formula  symmetry  case  functional  remark  result  observed
Al2GaP2Sb  P3m1  uniaxial strain ε = +2% along [0001]  GW (G0W0 from PBE)  -  calculated minimum vertical band gap 1.023 eV  -
YNi2P2  I4/mmm  -  PBEsol  -  c-axis resistivity scaling figure of merit (ρ_0λ) 12.89 10⁻¹⁶ Ω m²  -
wurtzite AlN  -  -  GW (G0W0 from PBE)  -  calculated energy gap 5.8 eV  band gap = 6.2 eV (2H, direct)
HfZrCSi  P4/mmm  -  PBEsol  -  mean atomic volume 16 Å^3/atom  -
Al2GaScN4  P4mm  -  PBEsol  -  lattice parameter a 3.002 angstrom; length of lattice vector c 8.359 angstrom; crystal density 4.952 g/cm3; nearest-neighbor distance averaged over all atoms 2.012 angstrom  -
wurtzite GaN  P63mc  -2% uniaxial strain along [0001]  PBEsol  without LO-TO splitting  top zone-centre optical mode 695 cm⁻¹  unstrained GaN (P63mc): highest zone-centre phonon = 692 cm⁻¹ (300 K, inelastic x-ray scattering)
Al2NiRh  P4/mmm  -  r²SCAN  -  lowest optical phonon frequency at Γ (imaginary shown as negative) 157.1 cm⁻¹; ρ_ph(300 K) in the ab plane 8.738 μΩ·cm; phonon-induced electrical resistivity in the c direction at 300 K 11.37 μΩ·cm; electron-phonon coupling constant λ 0.272; average distance an electron travels between collisions at 300 K 19.16 nm  -
HfZrO4  I4_1/a  -  PBEsol  -  crystal density 8.438 g/cm3; nearest-neighbor distance averaged over all atoms 2.060 angstrom; lattice parameter a 5.048 angstrom; length of lattice vector c 10.31 angstrom; ⟨d⟩ from the Hf site to its 4 NNs 2.056 angstrom  -
In2AsN  P-4m2  -  r²SCAN  -  mean atomic volume 21 Å^3/atom  -
Mg3Li5  Cmmm  -  PBE  -  ΔE_f 0.0 eV/atom  -
Li2HCl  P4/mmm  -  PBE  -  calculated energy gap 3.9 eV  -
CuAu-ordered AlGaN2  -  ε_biax = +2.4% in the (001) plane  PBEsol  -  lattice parameter a 3.218 angstrom; length of lattice vector c 4.301 angstrom; crystal density 4.651 g/cm3; nearest-neighbor distance averaged over all atoms 1.922 angstrom; shortest bond length from Ga to its first coordination sphere 1.962 angstrom; d_max from Ga to its first coordination shell 1.962 angstrom  -
HfSe2  P21/c  -  PET-OMAD-S (machine-learned potential)  -  mean atomic volume 22 Å^3/atom  -
B2PSb  R3m  +1% biaxial strain in the (0001) plane  MACE-MPA-0+D3(BJ) (machine-learned potential)  without LO-TO splitting  top zone-centre optical mode 566 cm⁻¹  -
NaKTe  P4/nmm  -  LDA  -  mean atomic volume 32 Å^3/atom  NaKTe (Pnma): volume = 33.78 Å³/atom (diffraction)
cubic ReO3  -  ε_biax = +1.2% in the (001) plane  PBE  -  mean atomic volume 14 Å^3/atom  unstrained ReO3 (Pm-3m): volume = 13.02 Å³/atom (diffraction)
icosahedral boron arsenide (B6As)  -  -  PBEsol  without LO-TO splitting  top zone-centre optical mode 1016 cm⁻¹  -
CuNb  P6_3/mmc  -  MACE-MPA-0 (machine-learned potential)  -  mean atomic volume 17 Å^3/atom  -
TaVB2  P-6m2  -  PBEsol  -  crystal density 8.037 g/cm3; nearest-neighbor distance averaged over all atoms 2.148 angstrom; lattice parameter a 3.721 angstrom; length of lattice vector c 4.368 angstrom; ⟨d⟩ from the B site to its 5 NNs 2.163 angstrom  -
Li3NaS2  Pn-3m  -  LDA  -  energy of mixing ΔE_mix (reference states: Li2S and Na2S, both in space group Fm-3m) 63.51 meV atom⁻¹  -
w-BN  P6_3mc  8 GPa  HSE06@PBE  -  calculated minimum vertical band gap 10.09 eV  BN (hexagonal layered, P63/mmc): smallest direct gap = 6.36 eV (film, 300 K, photocurrent excitation spectroscopy)
rhombohedral Sb  -  ε_biax = -2% in the (0001) plane  PBEsol  -  lattice strain perpendicular to the (0001) planes 2.442 %  -
Mo3W  P4/mmm  -  PET-OMat-S (machine-learned potential)  -  mean atomic volume 16 Å^3/atom  -
fcc Li  -  -  PBEsol  -  compression modulus 14 GPa  Li (Im-3m): bulk modulus = 12.1 GPa
body-centered cubic Ta  -  ε_biax = +1% in the (001) plane  PBEsol  -  mean atomic volume 18 Å^3/atom  unstrained Ta (Im-3m): volume = 18.06 Å³/atom (diffraction)
K2S  Fm-3m  -  r²SCAN+D3(BJ)  -  calculated minimum vertical band gap 3.072 eV  -
RhRu3  P-6m2  -  PBE  -  DOS near E_F (about ±0.2 eV) 0.844 states/eV per atom; average electron speed at the Fermi level 5.407 10⁵ m/s  -
ScHfN2  P4/nmm  superlattice, 2/2 stacking  PBEsol  -  DOS near E_F (about ±0.4 eV) 0.217 states/eV per atom  -
MoW2  I4/mmm  -  r²SCAN  -  electrical resistivity at 300 K 6 μΩ·cm  -
hexagonal close-packed Ti  -  (0001)-plane biaxial strain: +3%, cell clamped out of plane  PW91  -  calculated energy gap 0.0 eV  unstrained Ti (P63/mmc): band gap = 0 eV (a metal, no gap)
NbHfC2  P4/nmm  superlattice, 2/2 stacking  PBEsol  -  crystal density 10.58 g/cm3; nearest-neighbor distance averaged over all atoms 2.232 angstrom; lattice parameter a 3.204 angstrom; length of lattice vector c 9.032 angstrom; Hf–neighbour distance averaged over the 6 closest atoms 2.274 angstrom; Nb–neighbour distance averaged over the 6 closest atoms 2.252 angstrom  -
HfTa2C3  I4/mmm  -  PBE  -  ΔE_f -0.8 eV/atom  -